According to BEEF-vdW, Ta3Al5 (Cmmm) has a density of electronic states g(E) within roughly 0.2 eV on either side of the Fermi level of 0.486 states/eV per atom. At the DFT-PBEsol level, La5Ta2O12 (C2/m) shows a VRH shear modulus G of 54.98 GPa, a Hill-averaged Young's modulus of 146.2 GPa, a ν (Hill average) of 0.330, a polycrystalline longitudinal elastic wave velocity v_l of 5.506 km/s, a transverse elastic wave velocity in the polycrystal of 2.773 km/s and an elastic-constant Debye temperature T_D of 373.2 K. At the DFT-PBEsol level, BaGa2Te4 (Cccm) shows a hole eff. mass (directional harmonic avg.) of 0.281 m0, a VRH shear modulus G of 13.92 GPa, a Hill-averaged Young's modulus of 34.88 GPa, a ν (Hill average) of 0.253 and a polycrystalline longitudinal elastic wave velocity v_l of 2.764 km/s. At the rSCAN level, SrZnInAl2 (Imm2) shows a volume of 22.5 Å^3/atom. At the DFT-PBEsol level, InAl4BiSb4 (Cm) shows a lowest ω_opt(Γ) (< 0 if imaginary) of 39.37 1/cm. According to DFT-HSE06, Cs2TiSe3 (Cmcm) (remark: without LO-TO splitting) has a highest Γ-point phonon frequency of 360 1/cm. At the DFT-r2SCAN level, In4BiSb3 (P-43m) shows a transverse elastic wave velocity in the polycrystal of 1.873 km/s and an elastic-constant Debye temperature T_D of 188.2 K. At the GW (G0W0 from r2SCAN) level, ordered Mg0.5Zn0.5O (I41/amd) shows a theoretical bandgap energy of 4.18 eV. When Mg0.5Zn0.5O (alloy) is measured, the band gap is 4.5 eV (film). At the r2SCAN+D3(BJ) level, Li6Br2ICl3 (P1) (remark: doubtful: it includes the strain energy of another functional's geometry) shows an enthalpy of formation of -1.95 eV atom⁻¹. According to optPBE-vdW, HgGa2SeTe3 (P1) has a volume of 32.3 Å^3/atom. According to r2SCAN+D3(BJ)-ATM, monoclinic H2CdO2 has a volume of 9.9 Å^3/atom. In the lab, it shows a volume of 9.85 Å³/atom (diffraction). According to DFT-PBEsol, B3N2P (Imm2) (-1.5% biaxial strain in the (100) plane, other dimensions held) has a strain energy E_s of 8.632 meV/atom and an average in-plane normal stress (+ tensile, − compressive) of -12.26 GPa.